With optB88-vdW, we obtain for tetragonal Al3AsSb2 (#119) (remark: doubtful: it includes the strain energy of another functional's geometry) a formation energy of -0.32 eV/atom.
Calculations on trigonal Al2PAs (#156) with LDA yield a calculated band gap Eg of 1.67 eV.
Calculations on orthorhombic Li2GeO3 (#36) with PBEsol yield a lattice constant a of 9.612 angstrom, a length of lattice vector b of 5.464 angstrom, a length of lattice vector c of 4.855 angstrom, a theoretical density of 3.504 g/cm3, an average distance from each atom to its closest neighbor of 1.809 angstrom and a shortest bond length from Li to its first coordination sphere of 1.929 angstrom. In experiments on it, a = 9.634, b = 5.481, c = 4.843 Å (diffraction, on the paper's own axes) and the density is 3.5 g/cm³ (single crystal, 293 K, ultrasonic velocity).
With WC, we obtain for rutile FeF2 (#136) a volume per atom of 11.9 Å³ per atom. As measured, it has a volume of 12.17 Å³/atom (diffraction).
With PBE, we obtain for MgZnSe2 (R3m) a lowest Γ-point phonon frequency excluding acoustic modes (imaginary reported as negative) of 53.80 cm⁻¹.
Calculations on cubic BaZrO3 (Pm-3m) (started as Pm-3m) with r2SCAN yield an ε(0) of 53.8. Experiment gives it a static permittivity of 43 (cubic perovskite).
Calculations on monoclinic LiAgF4 (#14) (ε_[100] = +3%, uniaxial) with r2SCAN (remark: doubtful) yield a direction-averaged hole mass mh (harmonic mean) of 4.779 m0.
Calculations on Zr2TiNiSi4 (Pm) with PBE (remark: without LO-TO splitting) yield a highest phonon wavenumber at q = 0 (without LO–TO splitting) of 418 cm⁻¹.
Calculations on monoclinic WMoS2Se2 (#8) (ε_[010] = +0.8%, uniaxial) with GFN1-xTB (tight binding) yield a volume per atom of 18.2 Å³ per atom.
Calculations on orthorhombic Cs2Cu3FeO4 (#72) with r2SCAN yield a largest on-site spin moment of 3.810 Bohr magnetons.
With PET-OMAD-S (machine-learned potential), we obtain for tetragonal Mg2SnSiN4 (#82) (+2% biaxial strain in (001), no Poisson relaxation) an E_strained − E_unstrained of 9.264 meV per atom and an average of the two in-plane principal stresses (tension taken as positive) of 5.780 GPa.
With r2SCAN, we obtain for wurtzite MgO (P63mc) (remark: without LO-TO splitting) a highest phonon wavenumber at q = 0 (without LO–TO splitting) of 539 cm⁻¹. In experiments on MgO (rocksalt, Fm-3m), the highest zone-centre phonon is 396 cm⁻¹ (single crystal, 300 K, infrared spectroscopic ellipsometry).
Calculations on orthorhombic Ca2OF2 (#65) (P = 4.5 GPa) with PBE+D3 (remark: doubtful) yield a direction-averaged hole mass mh (harmonic mean) of 2.578 m0.
Calculations on orthorhombic FeCoPdNi (#25) (same cell size and shape as FePtPdNi) with PBE yield a net magnetic moment μ of 1.44 μ_B/atom. As measured, unstrained Fe0.25Co0.25Ni0.25Pd0.25 (alloy, Fm-3m) has a saturation moment per atom of 1.458 μB (50 K, isothermal magnetization curve).
With MACE-MPA-0+D3(BJ) (machine-learned potential), we obtain for rhombohedral LaAlH6 (#166) (+1% biaxial strain in (0001), no Poisson relaxation) a lowest Γ-point phonon frequency excluding acoustic modes (imaginary reported as negative) of -251.5 cm⁻¹.
With PBEsol, we obtain for cubic HfNi4Sn (#216) an average DOS within approximately ±0.2 eV of the Fermi level of 0.862 states/eV per atom.
Calculations on a sheet of VS2 (+2% biaxial strain in its plane) with PBEsol+U yield a largest on-site spin moment of 1.233 Bohr magnetons, an E_strained − E_unstrained of 8.545 meV per atom and a mean in-plane stress (σxx + σyy)/2 (negative in compression) of 2.201 N/m.
Calculations on monoclinic GeSn3Si2N8 (#5) (biaxial ε∥ = +0.75%, (001) plane) with PBEsol yield a direction-averaged hole mass mh (harmonic mean) of 1.506 m0, an E_strained − E_unstrained of 1.017 meV per atom and an average of the two in-plane principal stresses (tension taken as positive) of 2.249 GPa.
With PBE, we obtain for rhombohedral La2O3 (#167) a theoretical density of 6.044 g/cm3, an average distance from each atom to its closest neighbor of 2.410 angstrom, a lattice constant a of 6.261 angstrom, a length of lattice vector c of 15.82 angstrom and a shortest interatomic distance involving La of 2.410 angstrom. Experiment gives La2O3 (hexagonal, P-3m1) a density of 6.51 g/cm³ (X-ray).
Calculations on Rb2PbCdCl6 (P4/mmm) with PBEsol yield a calculated band gap Eg of 0.94 eV.
With PBEsol+D3(BJ), we obtain for tetragonal InAlP2 (#115) (ε_[001] = +1%, uniaxial) a volume per atom of 22.6 Å³ per atom.
With PBE, we obtain for α-MnSO4 (ε_[010] = +2.4%, uniaxial) a net magnetic moment μ of 0.83 μ_B/atom.
With PBE, we obtain for hexagonal MgSc2PbO6 (#187) (remark: doubtful) a direction-averaged hole mass mh (harmonic mean) of 3.551 m0.
With PBE, we obtain for hexagonal ScMnSi (#189) (AFM stacking of FM (0001) layers) a calculated band gap Eg of 0.00 eV.
Calculations on FeS (P63mc) with PET-OMat-S (machine-learned potential) yield a ΔE (vs. P63/mmc phase) of -17.70 meV per atom.
Calculations on khatyrkite (Al2Cu) (biaxial ε∥ = +3%, (001) plane) with PBEsol (remark: doubtful: the k-mesh, or the interpolation on it, may be too coarse) yield an average DOS within approximately ±0.2 eV of the Fermi level of 0.323 states/eV per atom.
With PBE, we obtain for trigonal LaScO3 (#156) a calculated minimum direct band gap of 3.782 eV. As measured, LaScO3 (Pnma) has a band gap of 6.0 eV (onset of optical conductivity).
Calculations on rock-salt PbSe with GFN1-xTB (tight binding) yield a volume per atom of 26.0 Å³ per atom. In the lab, it shows a volume of 28.45 Å³/atom (120 K, diffraction).
Calculations on orthorhombic In7P5As2 (#44) (Imm2 chemical order, 43% hetero-pairs) with PET-OMat-S (machine-learned potential) yield a formation energy of -0.23 eV/atom.
With vdW-DF-C09, we obtain for a sheet of VOCl (+2% biaxial strain in its plane) a WF of 5.43 eV.
With LDA, we obtain for tetragonal ScBa2NbO6 (#123) (biaxial ε∥ = +0.8%, (001) plane) an E_strained − E_unstrained of 1.883 meV per atom and an average of the two in-plane principal stresses (tension taken as positive) of 2.998 GPa.
With rev-vdW-DF2, we obtain for a two-dimensional crystal of SnGeSeTe a formation energy of -0.16 eV/atom.